Simulation summary

formula	symmetry	case	functional	remark	result	measured
ZrV2N	P4/nmm	-	HSE06	-	energy of formation -0.96 eV per atom	-
hexagonal TiTa₂N₃	#190	-	LDA	doubtful: it includes the strain energy of another functional's geometry	energy of formation -1.68 eV per atom	-
ZnInAlS4	I-4	-3% biaxial strain in the (100) plane	PBEsol	-	static permittivity 9.1	-
monoclinic SbS₂	#12	-	HSE06+D3(BJ)	without LO-TO splitting	top optical phonon 516 cm⁻¹	-
rhombohedral CaMgSe₂	#160	-	GAM	-	hole mass (harmonic mean over directions) 1.299 m_e; shear modulus (Hill average) 8.10 GPa; Young's modulus (Hill average) 22.53 GPa; elastic constant C11 50.09 GPa; elastic constant C12 24.61 GPa	-
rhombohedral GaOsSr₂	#160	-	r2SCAN+SOC	-	energy of formation -0.08 eV per atom	-
orthorhombic In₂Rb	#74	-	optPBE-vdW	-	density of states within about 0.2 eV of the Fermi level 0.703 states/eV per atom	-
monoclinic Ca₄PAsI₂	#10	-	HSE06	-	bulk modulus 34 GPa	-
tetragonal SnZn₂AuCa	#107	fixed CaAuZn₂Ge cell	rMS-RPBEl	-	density of states within about 0.2 eV of the Fermi level 0.369 states/eV per atom	-
tetragonal Mg₄Cl₃FAt₄	#121	-	PET-MAD-S 1.6+D3(BJ) (machine-learned potential)	-	lowest optical phonon at the zone centre (negative if imaginary) -103.1 cm⁻¹	-
Ti4TaNbMo6	Cm	-	PBEsol	-	energy of formation -0.13 eV per atom	-
cubic Hg₃SbS₄	#215	-	HSE06	-	density of states within about 0.2 eV of the Fermi level 0.615 states/eV per atom	-
orthorhombic AgPdY₂	#38	-	HSE06	-	energy of formation -0.68 eV per atom	-
alpha-Ti	P63/mmc	+5.4% shear strain between [0001] and [11-20]	HSE06	-	density of states within about 0.2 eV of the Fermi level 0.602 states/eV per atom; mean Fermi velocity 4.091 10⁵ m/s; energy relative to the unstrained cell 11.07 meV/atom; shear stress 3.651 GPa	-
Tl2ZrBr6	C2/m	-	PET-MAD-S 1.6 (machine-learned potential)	-	energy of formation -1.52 eV per atom	-
tetragonal NiCo₂RuSi₈	#123	(001) in-plane biaxial strain of +2%	LDA	-	calculated band gap 0.00 eV	-
MgCu2SiS4	Pmn21	+1.5% biaxial strain in the (001) plane, other dimensions held	PBEsol	-	energy relative to the unstrained cell 4.670 meV/atom; mean in-plane stress, positive in tension 2.643 GPa	-
triclinic LiS₈	#2	-	optB88-vdW	-	volume 20.9 Å³ per atom	-
cubic Ru₂ZrSi	#225	fixed TiRu₂Si cell	r2SCAN	-	mean distance to the nearest neighbour 2.584 Å; mean distance from the Zr site to its 8 nearest neighbours 2.584 Å	-
tetragonal CuNiMg₂	#123	-	PBEsol	-	volume 14.3 Å³ per atom	-
orthorhombic ZrSe₅	#63	uniaxial strain ∥ [001]: -1.6%	PET-OMAD-S+D3(BJ) (machine-learned potential)	-	volume 23.3 Å³ per atom	-
monoclinic Pb₄SSe₂Te	#10	-	GFN1-xTB (tight binding)	-	lowest optical phonon at the zone centre (negative if imaginary) -74.52 cm⁻¹	-
rhombohedral cesium hexafluorobromate	#166	-	PET-OMat-S+D3(BJ) (machine-learned potential)	-	lowest optical phonon at the zone centre (negative if imaginary) 22.01 cm⁻¹	-
spinel V₂MgO₄	-	+1.6% [001] uniaxial strain, lateral dimensions fixed	MS-B86bl	not the ground state	density of states within about 0.4 eV of the Fermi level 0.489 states/eV per atom; spin polarisation near the Fermi level 99.64 %; largest spin moment on one atom 1.864 μB	V2MgO4 (Fd-3m): ordered moment 0.47 μB (for V, the component along c, at a low temperature, by neutron diffraction, on a single crystal)